Calculated properties

crystal; space group; case; method; remark; result; lab value
FeCoGaAl; P4mm; Zn substituting for Ga, 1 in 8; DFT-PBE; -; substitution energy 0.6 eV; -
2H-SiGe; -; -; DFT-PBEsol; -; volume 21 Å³/atom; -
α-MoGe2; -; (001) surface plane, 17.1-Å-thick slab; DFT (LDA); -; work function 4.2 eV; -
trigonal Cd2AsCl; P3m1, No. 156; (11-20) surface plane, 4.4-Å-thick slab; PBEsol+D3(BJ); doubtful: it includes the strain energy of another functional's geometry; surface energy 0.3 J/m2; -
rhombohedral MgZnO2; R-3m, No. 166; neutral magnesium-site vacancy, cell size N_atoms = 28; DFT-PBE; -; "net spin moment of the cell 1.995 μB; largest spin moment on one atom 0.156 μB"; -
monoclinic ScVB2; P21/m, No. 11; -; r²SCAN+rVV10; -; density of states within about 0.2 eV of the Fermi level 0.578 states/eV per atom; -
orthorhombic Ru2PAs; Pmn21, No. 31; -; DFT-PBEsol; -; density of states within about 0.2 eV of the Fermi level 0.587 states/eV per atom; -
monoclinic SnGeO4; P21/c, No. 14; -; MACE-MPA-0 (machine-learned potential); -; "shear modulus (Hill average) 109.0 GPa; Young's modulus (Hill average) 280.7 GPa; Poisson's ratio (Hill average) 0.287; longitudinal speed of sound in a polycrystal 7.253 km/s; transverse speed of sound in a polycrystal 3.964 km/s; elastic Debye temperature 607.2 K"; -
tetragonal SmPd2Ga2; I4/mmm, No. 139; (100) surface plane, 4.1-Å-thick slab; DFT (LDA); -; work function 4.1 eV; -
CuPt-ordered InGaSb2; -; lead dopant on an indium site, site fraction 1/7; DFT-PBEsol; doubtful; substitution energy 0.7 eV; -
cubic MoO2; Fd-3m, No. 227; (001) surface plane, 8.1-Å-thick slab; DFT-r2SCAN; -; "mean distance to the nearest neighbour 1.945 Å; distance between the film's outermost nuclei 7.062 Å; shortest distance between two atoms 1.828 Å"; -
tetragonal WCu; P4/mmm, No. 123; neutral copper-on-tungsten antisite defect, 32-atom supercell at -3% (001) epitaxial strain; DFT-PBEsol; -; density of states within about 0.4 eV of the Fermi level 0.612 states/eV per atom; -
trigonal CdZn3O4; P3m1, No. 156; -; DFT-PBEsol; -; "lattice constant a 3.291 Å; lattice constant c 10.87 Å"; -
orthorhombic Cd3SSeTe; Imm2, No. 44; (010) surface plane, 6.6-Å-thick slab; DFT-PBE; -; surface energy 0.3 J/m2; -
orthorhombic VWSi4; Cmmm, No. 65; (010) surface plane, 7.8-Å-thick slab; DFT-r2SCAN; -; "mean distance to the nearest neighbour 2.491 Å; distance between the film's outermost nuclei 6.233 Å; shortest distance between two atoms 2.469 Å"; -
tetragonal Pb2ZrTiO6; P4mm, No. 99; -; DFT-PBEsol; -; static dielectric constant 134; PbZr0.5Ti0.5O3 (tetragonal perovskite, mainly c-axis oriented, slight rhombohedral content, P4mm): static permittivity = 250 (film, along c, 300 K, LCR meter)
cubic LaB12; Fm-3m, No. 225; (001) surface plane, 3.8-Å-thick slab; PBE+D3; -; work function 5.0 eV; -
tetragonal LiPt3CdZn3; P-4m2, No. 115; neutral zinc-site vacancy (next to 2 Cd, 2 Li, 6 Pt and 2 Zn), 32 atoms per supercell, pure elements as reference; SevenNet-l3i5 (machine-learned potential); -; formation energy 1.6 eV; -
monoclinic Mo2S3Se; P2/m, No. 10; ultrathin sheet, 1-layer; HSE06@PBE; -; calculated band gap 2.2 eV; Mo2S3Se (alloy, P63/mmc): optical gap = 1.79 eV (1 layer, photoluminescence)
cubic Mn4Co3NiAl4Si4; P-43m, No. 215; -; PET-OMat-S (machine-learned potential); -; formation energy -0.4 eV/atom; -
ScCu2N2Cl; P-6m2; (11-20) surface, 4.8 Å film; DFT-PBEsol; -; density of states within about 0.2 eV of the Fermi level 0.762 states/eV per atom; -
B2 CoAl; Pm-3m; (110) surface, 10.0 Å film; DFT-PBEsol; -; "mean distance to the nearest neighbour 2.414 Å; distance between the film's outermost nuclei 8.205 Å; shortest distance between two atoms 2.372 Å"; -
rhombohedral Cd2GeSiO6; R3, No. 146; gallium dopant on a silicon site, site fraction 1/4; DFT-HSE06; -; "calculated widest gap near the Fermi level 3.328 eV; calculated gap between filled and empty levels 0.000 eV; net spin moment of the cell 1 μB; largest spin moment on one atom 0.106 μB"; -
trigonal Al5InP6; P31m, No. 157; -; DFT-PBE; -; mean electron effective mass 0.34 m_e; -